Calculated properties

Crystal; Symmetry; Case; Theory; Cell volume per atom [Å³ per atom]; expt.
cubic SrTiO3; Pm-3m; -; PBE; 12.3; volume 11.85 Å³/atom (diffraction)
MoSiC2; P63mc; -; MACE-MPA-0 (machine-learned potential); 11.6; -
Sn2Ge2TeSSe2; Pm; 1 + 1 superlattice; rev-vdW-DF2; 25.9; -
Cs4PdPtC4; P-3m1; 1 + 1 superlattice; r2SCAN; 29.5; -
S1 Se1 Sn2; P21/c, No. 14; 2/2 SL; LDA; 24.6; -
Ge4 S2 Se1 Te1; Pm, No. 6; 2/2 SL; PBEsol; 21.6; -
Al1 Br1 In1 P1; Pm, No. 6; 4/4 SL; revPBE+D3(BJ); 24.5; -
Al2 As1 Sb1; Pca21, No. 29; 2/2 SL; PBE+D3(BJ); 25.7; -
Mo1 Si4 W1; P4/mmm, No. 123; 1/1 SL; PET-OMAD-S (machine-learned potential); 13.3; -
Ru; Fm-3m, No. 225; -; r2SCAN; 13.6; Ru (P63/mmc): volume 13.55 Å³/atom (diffraction)
C2 Nb1 Ta1 V1; R3m, No. 160; -; r2SCAN; 12.0; -
antifluorite Mg2Ge; -; -; MS2; 21.5; -
Al1 Ga1 P2; P3m1, No. 156; 1/1 SL; GFN1-xTB (tight binding); 21.9; -
CaMgAsI; Pmm2; -; PBEsol; 35.7; -
VTaO4; I-4m2; -; PBEsol; 12.1; -
Ag1 Li1; R-3m, No. 166; 1/1 SL; PET-OMat-S (machine-learned potential); 16.6; Ag1 Li1 (Pm-3m): volume 15.90 Å³/atom (diffraction)
B1 Co1; Cmcm, No. 63; -; PET-OMat-S (machine-learned potential); 7.8; B1 Co1 (Pnma): volume 7.86 Å³/atom (diffraction)
ZrGeSi; Fdd2; -; PET-MAD-S 1.6 (machine-learned potential); 17.5; -
Mg4S2TeSe; R3m; 1 + 1 superlattice; PBEsol; 25.9; -
antiperovskite Mn3GaC; -; -; PBEsol; 10.7; volume 11.83 Å³/atom (diffraction)
Pb1 Se1 Sn1 Te1; P4/mmm, No. 123; -; PBE; 31.9; -
C1 Pb2 Si1; P-4m2, No. 115; -; LDA; 23.0; -
InGaAl2P4; P-4m2; 3 + 3 superlattice; PET-MAD-S 1.6 (machine-learned potential); 21.7; -
CuAgIn5Sn; P4mm; 1 + 1 superlattice; PET-MAD-S 1.6 (machine-learned potential); 22.4; -
Cd1 Mg1 O4 Zn2; P-4m2, No. 115; 2/2 SL; SevenNet-l3i5 (machine-learned potential); 13.4; -
C1 Hf1 O1 Ti1; R3m, No. 160; -; SevenNet-0 (machine-learned potential); 11.2; -
B1 C1 Ni2; Pmma, No. 51; 1/1 SL; MACE-MPA-0 (machine-learned potential); 7.8; -
Ge1 Si1 Ti2 Zr2; Amm2, No. 38; 1/1 SL; PBEsol; 17.6; -
wurtzite GaN; P63mc, No. 186; -; PET-MAD-S 1.6 (machine-learned potential); 11.4; volume 11.52 Å³/atom (diffraction)
TiVGe2Si2; P2; 2 + 2 superlattice; SevenNet-l3i5 (machine-learned potential); 14.4; -
Co2 Mn1 Ni1; P3m1, No. 156; -; SevenNet-0 (machine-learned potential); 10.6; -
Ga1 In1 N2; P3m1, No. 156; -; GFN1-xTB (tight binding); 15.0; -